DFT results

Hf2Ti3N5 in I4/mmm, +3.6% uniaxial strain along [001]
functional: PBE
density of states within about 0.2 eV of the Fermi level: 0.405 states/eV per atom
energy relative to the unstrained cell: 17.38 meV/atom
uniaxial stress, positive in tension: 13.50 GPa

tetragonal ordered Cd0.5Zn0.5Se in P-4m2, #115
functional: PET-MAD-S 1.6 (machine-learned potential)
remark: without LO-TO splitting
highest zone-center phonon frequency: 198 cm-1

trigonal InGa2N3 in P-3m1, #164
functional: PBEsol
elastic constant C33: 447.4 GPa
elastic constant C44: 115.5 GPa
Poisson's ratio (Hill average): 0.257
longitudinal speed of sound in a polycrystal: 6.873 km/s
transverse speed of sound in a polycrystal: 3.932 km/s
elastic Debye temperature: 595.2 K

SnGe in I-4m2
functional: PET-MAD-S 1.6 (machine-learned potential)
volume: 23.4 Å³/atom

KInP2S7 in C2, +1.5% biaxial strain in the (010) plane
functional: HSE06@PBE
calculated band gap: 3.11 eV

tetragonal Cu3AgCo4 in I4/mmm, #139, +1.6% uniaxial strain along [001]
functional: revPBE
density of states within about 0.2 eV of the Fermi level: 0.927 states/eV per atom
spin polarisation near the Fermi level: -68.10 %
largest spin moment on one atom: 1.789 μB

rhombohedral AlInO3 in R3m, #160
functional: PBEsol
lattice constant a: 3.246 Å
lattice constant c: 17.96 Å
density: 5.768 g/cm³
mean distance to the nearest neighbour: 1.939 Å
shortest distance from Al to its first shell of neighbours: 1.874 Å
longest distance from Al to its first shell of neighbours: 1.895 Å

Li2MgPbGe2 in R3m
functional: PBE
density of states within about 0.2 eV of the Fermi level: 0.215 states/eV per atom

tetragonal Zn3Rh3Hf2 in P4mm, #99, +1.5% biaxial strain in the (001) plane
functional: PBE
lattice constant a: 4.037 Å
lattice constant c: 7.916 Å
density: 11.10 g/cm³
mean distance to the nearest neighbour: 2.743 Å
shortest distance from Rh to its first shell of neighbours: 2.674 Å
longest distance from Rh to its first shell of neighbours: 2.856 Å

PbB2SnO6 in R-3
functional: PBE
density: 5.865 g/cm³
mean distance to the nearest neighbour: 1.578 Å
lattice constant a: 5.027 Å
lattice constant c: 17.21 Å
mean distance from the Sn site to its 6 nearest neighbours: 2.087 Å

tetragonal Nb2TaK3O9 in P4/mmm, #123, +3.38% shear strain between [001] and [110]
functional: SevenNet-0 (machine-learned potential)
energy relative to the unstrained cell: 0.873 meV/atom
shear stress: 2.752 GPa

tetragonal ordered RbCl0.5Br0.5 in P4/mmm, #123, -1.5% biaxial strain in the (001) plane
functional: PBE
strain normal to the (001) plane: 0.446 %

wurtzite LiCl
functional: PET-MAD-S 1.6 (machine-learned potential)
volume: 20.5 Å³/atom
measured: LiCl (Fm-3m): volume 17.00 Å³/atom (diffraction)

monoclinic AlYN2 in C2/m, #12
functional: PBEsol
transverse speed of sound in a polycrystal: 4.397 km/s
elastic Debye temperature: 631.3 K

trigonal NbSi5C6 in P3m1, #156, on the lattice of GeSi5C6
functional: GFN1-xTB (tight binding)
density of states within about 0.4 eV of the Fermi level: 0.285 states/eV per atom

rhombohedral InS in R3m, #160
functional: SevenNet-0+D3(BJ) (machine-learned potential)
shear modulus (Hill average): 16.10 GPa
Young's modulus (Hill average): 42.05 GPa
elastic constant C11: 85.74 GPa
elastic constant C12: 35.87 GPa
elastic constant C13: 14.78 GPa
elastic constant C33: 46.08 GPa